formula; space group; system; theory; remark; result; expt.
(0001)-oriented 4H-metallic silver surface; P6_3/mmc; 4.7 Å thick layer; PET-OMAD-S (machine-learned potential); -; surface energy 0.97 J/m2; Ag (Fm-3m): mean surface energy = 1.14 J/m²
(11-20)-oriented As2 Mo1 Nb1 surface; P-6m2; 9.5 Å thick layer; LDA; doubtful: it includes the strain energy of another functional's geometry; surface energy 1.53 J/m2; -
disodium triselenide; Cmc2_1; -; PET-OMat-S+D3(BJ) (machine-learned potential); -; formation energy -0.69 eV/atom; -
(110)-oriented zinc-blende iron mononitride surface; -; 7.5 Å thick layer; r2SCAN; -; work function 5.11 eV; -
Mo1 Se1 Te1; P-3m1; Te_Se (q = 0), (0001) biaxial strain ε = +1.2% (indexed on the ordered crystal's axes), 24 atoms per cell, elemental reference states; LDA; -; formation energy 0.51 eV; -
C1 Si5; C2/m; P_C, substituted fraction x = 1/6; PBE; -; "lattice constant a 6.257 Å; lattice constant b 10.98 Å; lattice constant c 6.217 Å; mean distance from the doped site to its nearest neighbour 1.941 Å; change in volume per atom 3.009 %"; -
O4 Sn1 Ti1; -; thin film exposing the (010) face, thickness ≈ 10 Å, indexed as {110} in the underlying tetragonal cell; RPBE+U; -; electron affinity 5.36 eV; -
Na14Mn2O9; P-3; neutral Na vacancy (site 3 of 3), 25-atom cell, from the pure elements; r2SCAN; -; formation energy 1.09 eV; -
CoAuAl3; P3m1; -; PBE; doubtful: it includes the strain energy of another functional's geometry; formation energy -0.45 eV/atom; -
(110)-oriented Hg1 Y1 surface; Pm-3m; 7.8 Å thick layer; r2SCAN; -; work function 3.74 eV; -
tungsten(IV) oxide; R3m; two-dimensional (2D) nanosheet, 2L; PBE+D3(BJ); -; "mean distance to the nearest neighbour 2.052 Å; height between the outermost atoms 7.536 Å; mean spacing of the layers 5.052 Å"; -
Co3Si; P63/mmc; (0001) surface, 3.9 Å film; optB88-vdW; doubtful: it includes the strain energy of another functional's geometry; surface energy 2.26 J/m2; -
ordered Na0.5Li0.5BaH3; Fm-3m; Cd_Na, substituted fraction x = 1/4; PET-OMat-S (machine-learned potential); -; substitution energy 0.88 eV; -
B2 Ba1 S4; Cc; B_S (q = 0) (site 1 of 4), pure-element reservoirs, 28-atom supercell; PBE; doubtful: it includes the strain energy of another functional's geometry; formation energy 3.46 eV; -
matlockite (PbFCl); P4/nmm; -; RPBE; -; "computed widest gap near the Fermi level 3.579 eV; computed gap between filled and empty levels 3.579 eV"; optical gap = 4.59 eV (single crystal, transmission edge)
Mo1 Ta1 W6; P2/m; Mo_Ta (q = 0), pure-element reservoirs, 32-atom supercell; PBE; doubtful: it includes the strain energy of another functional's geometry; formation energy 0.11 eV; -
aluminium antimonide; -; -; PBEsol; -; "lattice constant a 6.169 Å; density 4.209 g/cm³; mean distance to the nearest neighbour 2.671 Å; mean distance from Al to its 4 nearest neighbours 2.671 Å"; a = 6.136 Å (sphalerite, 298 K), density = 4.26 g/cm³ (300 K)
ordered In0.5Ga0.5P; R3m; -; BLYP; -; "computed widest gap near the Fermi level 0.737 eV; computed gap between filled and empty levels 0.737 eV"; In0.5Ga0.5P (alloy, F-43m): band gap = 1.9 eV (298 K, direct, random alloy (disordered Ga/In))
Cd1 Cu2 S4 Ti1; I-42m; -; r2SCAN; -; hole mass (harmonic mean over directions) 1.068 m_e; -
rock-salt indium monophosphide; Fm-3m; V_In (q = 0), supercell size: 32 atoms; r2SCAN; -; density of states within about 0.4 eV of the Fermi level 0.501 states/eV per atom; -
As3 Ca2 Cs3 Rb2; Imm2; -; PBE; -; formation energy -0.53 eV/atom; -
W3MoSe5STe2; Pm; -; r2SCAN+D3(BJ); -; "density 8.547 g/cm³; mean distance to the nearest neighbour 2.528 Å; lattice constant a 5.779 Å; lattice constant b 3.343 Å; lattice constant c 13.37 Å; β of the conventional cell 90.83 °"; -
ordered Mg0.5Zn0.5S0.25Se0.25Te0.5; Pm; -; PET-OMat-S (machine-learned potential); -; bulk modulus 45 GPa; -
Br1 I1 Pb1; P3m1; -; rev-vdW-DF2; -; formation energy -1.04 eV/atom; -